Computed values

According to r²SCAN, hexagonal RbPbP (space group P6₃mc, No. 186) has an average electron effective mass of 0.21 mₑ.
According to HSE, monoclinic BaAg₂SiS₃Se (space group P2₁, No. 4) has an enthalpy of formation of -1.01 eV atom⁻¹.
According to r²SCAN, tetragonal HfNi₂Si₂ (space group I4/mmm, No. 139) has a cell volume per atom of 13.3 A^3/atom.
According to r²SCAN, tetragonal Pd₂AuAl (space group P4/mmm, No. 123) has a cell volume per atom of 15.1 A^3/atom.
According to r²SCAN, cubic Hf₃GaC (space group Pm3̄m, No. 221) has a cell volume per atom of 17.4 A^3/atom.
According to HSE, rhombohedral ordered Cd₀.₂₅Hg₀.₇₅S (space group R3m, No. 160) (uniaxial [112̄0] strain of -2.4%) has a calculated direct band gap of 0.656 eV.
According to GGA-PBEsol, orthorhombic UAs₂ (space group Pnma, No. 62) (+2.4% isotropic strain within the (100) plane) has a maximum first-shell As–neighbour separation r_max of 3.097 Å and a strain along the (100) plane normal of -3.081 %.
At the PET-MAD-S 1.6 (machine-learned potential) level, tetragonal AgCuSn (space group I4/mmm, No. 139) shows a cell volume per atom of 18.4 A^3/atom.
In the lab, CaSi2 (P-3m1) shows a volume of 22.25 Å³/atom (diffraction). According to r²SCAN, 3R-CaSi2 (space group R-3m) has a cell volume per atom of 22.4 A^3/atom.
According to PET-OMAD-S (machine-learned potential), monoclinic ZrAl₆ (space group C2/m, No. 12) has a cell volume per atom of 17.3 A^3/atom.
According to HSE, orthorhombic BaIr (space group Cmcm, No. 63) (remark: doubtful: it includes the strain energy of another functional's geometry) has a relative energy E_rel (reference: R3̄m structure) of -11.41 meV per atom.
According to WC, monoclinic Sr₂BiSbO₄BrCl (space group Pm, No. 6) (P = 4 GPa) has a calculated band gap of 3.16 eV.
At the r²SCAN level, hexagonal Fe₂BC (space group P6̄m2, No. 187) (at the lattice parameters of Ru₂BC) shows a net magnetic moment μ of 0.97 μ_B/atom.
At the SevenNet-l3i5 (machine-learned potential) level, monoclinic Cs₂CdSnTeSe₃ (space group P2₁, No. 4) shows an enthalpy of formation of -0.81 eV atom⁻¹.
According to SCAN+rVV10, hexagonal LuTaN₂ (space group P6₃/mmc, No. 194) has an enthalpy of formation of -1.77 eV atom⁻¹.
At the PET-OMat-S (machine-learned potential) level, tetragonal ScNbMn₄ (space group P4/mmm, No. 123) shows an enthalpy of formation of 0.01 eV atom⁻¹.
According to GLLB-SC, chalcopyrite MgGeAs₂ (+2.4% equibiaxial strain in (100), other strain components zero) has a directionally averaged hole effective mass (harmonic mean) of 0.196 mₑ.
According to r²SCAN, orthorhombic SrAu₂GeS₂Se₂ (space group P2₁2₁2, No. 18) (P21212 chemical order, 54% hetero-pairs) has a directionally averaged hole effective mass (harmonic mean) of 0.659 mₑ.
At the r²SCAN level, orthorhombic In₄Al₃Sb₄As₃ (space group Imm2, No. 44) shows an average electron effective mass of 0.05 mₑ.
At the LDA level, rhombohedral Cu₆Sn (space group R3̄m, No. 166) (+1.5% isotropic strain within the (101̄0) plane) shows a DOS within ~0.2 eV of E_F of 0.290 states/eV per atom.
At the r²SCAN level, Pb7SSe4Te2 (space group R-3m) (-0.8% uniaxial strain along [11-20]) (remark: doubtful) shows a directionally averaged hole effective mass (harmonic mean) of 0.141 mₑ.
According to rev-vdW-DF2, orthorhombic ordered Ge₀.₅Sn₀.₅Te₂ (space group Cmc2₁, No. 36) has a cell volume per atom of 31.0 A^3/atom.
In experiments on CaV2O6 (C2/m), a = 10.049, b = 3.671, c = 7.033 Å (powder XRD, on the paper's own axes). At the r²SCAN level, monoclinic CaV₂O₆ (space group C2/m, No. 12) (-2.4% isotropic strain within the (001) plane) shows a lattice parameter a of 9.872 Å, a unit-cell parameter b of 3.555 Å, a unit cell dimension c of 7.279 Å, a mass per unit volume of 3.174 g cm⁻³, an average nearest-neighbor distance ⟨d_NN⟩ of 1.775 Å and a minimum first-shell distance around V of 1.631 Å.
In the lab, Bi2S3 (phase not stated) shows a band gap of 1.3 eV (direct, approximate). At the HSE level, Bi2S3 (space group P31c) shows a calculated band gap of 1.69 eV.
According to r2SCAN+rVV10, SnMo2Se2Te4 (space group P3m1) has a cell volume per atom of 26.6 A^3/atom.
According to MS2, tetragonal AgHgCdSiS₄ (space group I4̄, No. 82) has a DOS within ~0.2 eV of E_F of 0.552 states/eV per atom.
At the HSE level, orthorhombic BaCd₃O₄ (space group Cmmm, No. 65) (remark: doubtful) shows a calculated direct band gap of 1.266 eV.
According to HSE, monoclinic Rh₂Ni₄In₇Sn (space group Pm, No. 6) has a cell volume per atom of 18.9 A^3/atom.
According to r2SCAN+D3(BJ), monoclinic HfSnSe₂Te₂ (space group Pm, No. 6) (-3% equibiaxial strain in (001), other strain components zero) has a DOS within ~0.4 eV of E_F of 0.241 states/eV per atom, a strain energy per atom of 20.29 meV per atom and a mean biaxial stress (tension positive) of -3.902 GPa.
According to rev-vdW-DF2, Pt2Se3 (space group R-3m) (-1% biaxial strain in the (0001) plane) has a cell volume per atom of 20.1 A^3/atom.
According to SCAN, cubic CaHfPb₂O₆ (space group F4̄3m, No. 216) (remark: doubtful) has a directionally averaged hole effective mass (harmonic mean) of 1.494 mₑ.
According to GGA-PBEsol, rhombohedral PbSn₄Te₅ (space group R3̄m, No. 166) has an enthalpy of formation of -0.31 eV atom⁻¹.